NaCu3ZrSe2S2 in Cmm2 by r2SCAN meta-GGA → calculated electronic band gap 1.7 eV
(1 1 0)-oriented YTaN2O surface in Pmc21, 9.0 Å thick film by HSE06 hybrid DFT → calculated electronic band gap 2.8 eV [lab value: bulk YTaN2O (alloy, Pnma): band gap 2.1 eV (diffuse reflectance)]